Calculated properties

Li5BiF8 [C2/m] by SevenNet-0 (machine-learned potential) => formation energy from the elements -2.70 eV atom⁻¹
BaTiO3 [R-3] by r²SCAN+D3(BJ)-ATM => min. optical phonon freq. at Γ (imag. as negative) 112.0 cm⁻¹, average high-frequency dielectric constant 4.538, directionally averaged long-wavelength refractive index 2.130, ne − no -0.141 [measured: BaTiO3 (P4mm): refractive index 2.4 (average index), size of the birefringence 0.064 (single crystal, at 600 nm); BaTiO3 (tetragonal perovskite, P4mm): electronic permittivity 5.3 (single crystal, ellipsometry)]